Simulation summary

With DFT-PBEsol, we obtain for Cr2GeN [P63/mmc] a formation energy of -0.39 eV/atom.

Calculations on C22Cl14 [C2/m] with r2SCAN+D3(BJ) yield a ρ of 1.972 g cm⁻³, an average nearest-neighbour interatomic distance of 1.496 Å, a length of lattice vector a of 8.825 Å, a b-axis length of 8.810 Å, a cell parameter along the c axis of 16.48 Å and an angle between the a and c axes of the conventional cell of 92.06 degrees.

Calculations on Xe [Fm-3m] with r2SCAN+D3(BJ) (remark: doubtful: two programs disagree under rVV10) yield a volume of 61.3 Å3/atom.

With DFT-PBEsol, we obtain for GaVO4 [Cmmm] a volume of 9.8 Å3/atom.

Calculations on Rh4AuCd3 [P4/mmm] with PET-OMat-S (machine-learned potential) yield a lowest ω_opt(Γ) (< 0 if imaginary) of 12.17 cm^-1.

Calculations on AuAl8 [I4/mmm] (-1.5% (100) biaxial strain) with DFT-PBEsol yield a volume of 15.9 Å3/atom.

Calculations on Hg3Zn3S2Se4 [Cm] with hybrid DFT (HSE06) yield a volume of 25.1 Å3/atom.

With PET-MAD-S 1.6 (machine-learned potential), we obtain for LiVTe2 [P63/mmc] a B_0 of 50 GPa.

With DFT (r2SCAN), we obtain for Ba2PtCuSb2 [P-6m2] a volume of 29.6 Å3/atom.

With vdW-DF-C09, we obtain for Rb3NbO4 [I-42m] (biaxially strained by +4.5% in the (100) plane, cell otherwise fixed) an electron effective mass m* of 0.58 m_0.

With hybrid DFT (HSE06), we obtain for Ag2ScAlS2Te2 [C2] a calculated band gap of 1.92 eV.

Calculations on Fe6Al2PN [C2/m] with DFT-PBEsol yield a volume of 11.1 Å3/atom.

With SCAN, we obtain for Sr2Pt4AgSb3 [P-4m2] (remark: doubtful) a density of states N(E) averaged over approximately E_F ± 0.2 eV of 0.367 states/eV per atom.

Calculations on Cr4FeIr4 [Imm2] with hybrid DFT (HSE06) yield a formation energy of 0.69 eV/atom.

In experiments on Ba2NiMoO6 (Fm-3m), the ordered moment is 2.04 μB (for Ni, neutron powder diffraction). Calculations on double perovskite Ba2NiMoO6 [Fm-3m] with PBEsol+U+SOC yield a largest local magnetic moment (spin contribution) of 1.806 Bohr magnetons and a max. abs. orbital moment on a single atom of 0.201 Bohr magnetons.

With SevenNet-l3i5 (machine-learned potential), we obtain for TiNbC [R3m] a c44 of 55.36 GPa, a Poisson's ratio from the Hill-averaged bulk and shear moduli of 0.304, a longitudinal sound speed in the polycrystalline material of 5.907 km/s, a S-wave velocity of the polycrystalline material of 3.134 km/s and a θ_D from elastic constants of 434.6 K.

Calculations on Mg2TiO4 [P-3m1] with hybrid DFT (HSE06) yield a calculated lowest direct bandgap of 6.038 eV.

With PBEsol+DMFT, we obtain for ZrV3O6 [R-3] (in the unit cell of ZrNb3O6) (remark: doubtful: the cells may be in different spin or electronic states, so their differences needn't come from the stated change) a calculated band gap of 0.00 eV.

With hybrid DFT (HSE06), we obtain for Ta4Nb2C3 [P3m1] a c33 of 531.4 GPa, a c44 of 139.6 GPa, a Poisson's ratio from the Hill-averaged bulk and shear moduli of 0.266, a longitudinal sound speed in the polycrystalline material of 6.090 km/s, a S-wave velocity of the polycrystalline material of 3.437 km/s and a θ_D from elastic constants of 474.7 K.

Calculations on CrMoO3 [R-3c] with PET-OMat-S (machine-learned potential) yield a volume of 11.9 Å3/atom.

Calculations on Ca2Zr3O8 [C2/m] with mBEEF yield a calculated band gap of 4.37 eV.

With PET-OMat-S (machine-learned potential), we obtain for CsMnFeO6 [P-31m] (remark: not the ground state) a c44 of 10.51 GPa, a Poisson's ratio from the Hill-averaged bulk and shear moduli of 0.355, a longitudinal sound speed in the polycrystalline material of 3.927 km/s, a S-wave velocity of the polycrystalline material of 1.859 km/s and a θ_D from elastic constants of 245.4 K.

Calculations on Ag2Al [Pmmn] with DFT (r2SCAN) yield a volume of 16.7 Å3/atom.

Calculations on BaCa3S4 [Cmmm] with hybrid DFT (HSE06) yield a length of lattice vector a of 8.353 Å, a b-axis length of 11.79 Å, a cell parameter along the c axis of 4.160 Å, a ρ of 3.127 g cm⁻³ and an average nearest-neighbour interatomic distance of 2.895 Å.